Calculated properties

With PBEsol+D3(BJ)-ATM, we obtain for NaMgSb (P4/nmm, No. 129) a shear modulus (Hill average) of 17.98 GPa, a Young's modulus (Hill average) of 45.54 GPa, an elastic constant C11 of 72.35 GPa, an elastic constant C12 of 8.21 GPa and an elastic constant C13 of 17.58 GPa.

With GFN1-xTB (tight binding), we obtain for CSi<sub>2</sub> (Imma, No. 74) (remark: doubtful: it relaxed to a cell whose proportions differ from the given one's by over 8%) a shear modulus (Hill average) of 40.73 GPa and a Young's modulus (Hill average) of 110.6 GPa.

With EAM (force field), we obtain for CoCu<sub>2</sub>Al<sub>2</sub> (R3m, No. 160) a shear modulus (Hill average) of 29.68 GPa, a Young's modulus (Hill average) of 79.78 GPa, an elastic constant C11 of 124.9 GPa, an elastic constant C12 of 60.50 GPa, an elastic constant C13 of 59.19 GPa and an elastic constant C33 of 165.2 GPa.

With MACE-MPA-0 (machine-learned potential), we obtain for Co<sub>3</sub>Ni<sub>4</sub>Si<sub>4</sub> (P3m1, No. 156) a shear modulus (Hill average) of 62.22 GPa, a Young's modulus (Hill average) of 169.0 GPa, an elastic constant C11 of 326.5 GPa, an elastic constant C12 of 212.8 GPa, an elastic constant C13 of 109.5 GPa and an elastic constant C33 of 297.8 GPa.

With EAM (force field), we obtain for Cu (copper) (Fm-3m, No. 225) a shear modulus (Hill average) of 47.97 GPa, a Young's modulus (Hill average) of 128.9 GPa, an elastic constant C11 of 170.0 GPa, an elastic constant C12 of 121.8 GPa and an elastic constant C44 of 75.81 GPa. Measurements on it find a shear modulus of 45.5 GPa (polycrystal, 293 K), a Young's modulus of 130 GPa (fcc, 298 K), a C11 of 168.4 GPa (single crystal, 300 K, adiabatic), a C12 of 121 GPa (fcc, single crystal, 298 K) and a C44 of 75.4 GPa (at room temperature, by averaging published measurements, on single crystals).

With PET-OMat-S (machine-learned potential), we obtain for ScTaMo<sub>4</sub> (F-43m, No. 216) a shear modulus (Hill average) of 57.82 GPa, a Young's modulus (Hill average) of 158.0 GPa, an elastic constant C11 of 261.3 GPa, an elastic constant C12 of 164.1 GPa and an elastic constant C44 of 64.94 GPa.

Calculations on Y3GaN4 (Cmmm) with GGA-PBEsol yield a shear modulus (Hill average) of 90.90 GPa, a Young's modulus (Hill average) of 230.1 GPa, a Poisson's ratio (Hill average) of 0.266, a longitudinal speed of sound in a polycrystal of 6.824 km/s and a transverse speed of sound in a polycrystal of 3.856 km/s.

With rigid-ion Morse (force field), we obtain for ZnSnO<sub>3</sub> (zinc metastannate) (R32, No. 155) a shear modulus (Hill average) of 75.56 GPa, a Young's modulus (Hill average) of 195.8 GPa, an elastic constant C11 of 268.6 GPa, an elastic constant C12 of 112.8 GPa, an elastic constant C13 of 97.59 GPa and an elastic constant C33 of 285.7 GPa.

With PET-OMat-S (machine-learned potential), we obtain for Sr2HfMnO6 (P4/mmm) (remark: not the ground state) a shear modulus (Hill average) of 94.80 GPa, a Young's modulus (Hill average) of 233.0 GPa, an elastic constant C11 of 287.7 GPa, an elastic constant C12 of 71.77 GPa, an elastic constant C13 of 65.49 GPa and an elastic constant C33 of 308.6 GPa.

Calculations on Hf4C3N (Pm-3m) with PET-MAD-S 1.6 (machine-learned potential) yield a shear modulus (Hill average) of 177.1 GPa, a Young's modulus (Hill average) of 419.7 GPa, an elastic constant C11 of 517.4 GPa, an elastic constant C12 of 74.45 GPa, an elastic constant C44 of 152.4 GPa and a Poisson's ratio (Hill average) of 0.185.

Calculations on ZnGa<sub>2</sub>S<sub>2</sub>Se<sub>2</sub> (Cmm2, No. 35) with SevenNet-0+D3(BJ) (machine-learned potential) yield a shear modulus (Hill average) of 22.99 GPa, a Young's modulus (Hill average) of 59.45 GPa, a Poisson's ratio (Hill average) of 0.293, a longitudinal speed of sound in a polycrystal of 4.141 km/s, a transverse speed of sound in a polycrystal of 2.240 km/s and an elastic Debye temperature of 265.2 K.

Calculations on PbO (lead(II) oxide) (Fm-3m, No. 225) with PBE+U yield a shear modulus (Hill average) of 37.80 GPa, a Young's modulus (Hill average) of 98.66 GPa, a Poisson's ratio (Hill average) of 0.305, a longitudinal speed of sound in a polycrystal of 3.667 km/s, a transverse speed of sound in a polycrystal of 1.943 km/s and an elastic Debye temperature of 244.4 K.

With GGA-PBEsol, we obtain for Zr<sub>4</sub>C<sub>3</sub>N (Pm-3m, No. 221) (constrained to the Ti<sub>4</sub>C<sub>3</sub>N lattice) a shear modulus (Hill average) of 288.4 GPa, a Young's modulus (Hill average) of 746.2 GPa, an elastic constant C11 of 1301 GPa, an elastic constant C12 of 253.1 GPa and an elastic constant C44 of 189.0 GPa.

Calculations on Mo<sub>4</sub>Ge<sub>3</sub>Sn (R3m, No. 160) with PET-MAD-S 1.6 (machine-learned potential) yield a shear modulus (Hill average) of 33.77 GPa, a Young's modulus (Hill average) of 93.03 GPa, an elastic constant C11 of 206.4 GPa, an elastic constant C12 of 144.9 GPa, an elastic constant C13 of 90.19 GPa and an elastic constant C33 of 135.8 GPa.

Calculations on NbCrMo (P3m1) with MACE-MPA-0 (machine-learned potential) yield a shear modulus (Hill average) of 62.27 GPa, a Young's modulus (Hill average) of 172.2 GPa, an elastic constant C11 of 305.4 GPa, an elastic constant C12 of 206.2 GPa, an elastic constant C13 of 205.9 GPa and an elastic constant C33 of 349.4 GPa.

Calculations on Mg6BSi2 (P-62m) with SevenNet-l3i5 (machine-learned potential) yield a shear modulus (Hill average) of 26.40 GPa, a Young's modulus (Hill average) of 69.23 GPa, an elastic constant C11 of 103.7 GPa, an elastic constant C12 of 46.00 GPa, an elastic constant C13 of 44.67 GPa and an elastic constant C33 of 77.95 GPa.